Crystal  Symmetry  Case  measured  Functional  Result
As4 La1 Mg4 Rb1  P2/m  -  -  DFT-PBEsol  volume 25.2 Å^3/atom
alpha-germanium monosulfide  -  -  volume 20.48 Å³/atom (diffraction)  DFT-PBEsol  volume 19.6 Å^3/atom
Mn4Hg3Pd  Im-3m  -  -  DFT (LDA)  volume 15.4 Å^3/atom
Nd2Ni12P7  P-6  -  -  DFT-PBE  volume 12.7 Å^3/atom
C2 Hf3 N3 Zr2  Cm  ε_biax = -3% in the (100) plane  -  DFT-PBE  volume 11.7 Å^3/atom
wurtzite indium phosphide  P6₃mc  -  InP (cubic, F-43m): bulk modulus 71 GPa  DFT-PBE  K0 60 GPa
Ba1 O8 P2 Sn1  C2/m  ε_[001] = +2.4%, uniaxial  Ba1 O8 P2 Sn1 (C2/m): a = 8.214, b = 5.246, c = 7.894 Å (single crystal, single-crystal X-ray diffraction, on the paper's own axes); unstrained Ba1 O8 P2 Sn1 (C2/m): density 4.369 g/cm³ (single crystal, 298 K, X-ray density, single-crystal X-ray diffraction)  DFT-PBEsol  a 8.180 angstrom; b 5.228 angstrom; c-axis lattice parameter 8.066 angstrom; ρ_calc 4.306 g/cc; avg. NN distance rNN 1.683 angstrom; shortest Sn–X distance (X in the first shell) 2.008 angstrom
C1 Cr1 N1 Ru1  P6₃mc  P = 7.5 GPa  -  MACE-MPA-0 (machine-learned potential)  volume 8.4 Å^3/atom
Au3Cu5O4  C2  -  -  DFT-PBEsol  heat of formation -0.23 eV per atom
N1 P1 Ti2  P4/mmm  P = 9 GPa  -  DFT-PBE  a 3.243 angstrom; c-axis lattice parameter 4.606 angstrom; ρ_calc 4.823 g/cc; avg. NN distance rNN 2.293 angstrom; shortest Ti–X distance (X in the first shell) 2.293 angstrom; longest Ti bond length in the first coordination shell 2.303 angstrom
Ba2 Ca1 O9 Zr3  Cmmm  -  -  MACE-MPA-0 (machine-learned potential)  lowest ω_opt(Γ) (< 0 if imaginary) -138.3 cm^-1
Mo1 N2 Zr1  P-6m2  P = 7.5 GPa  -  DFT-r2SCAN  volume 10.7 Å^3/atom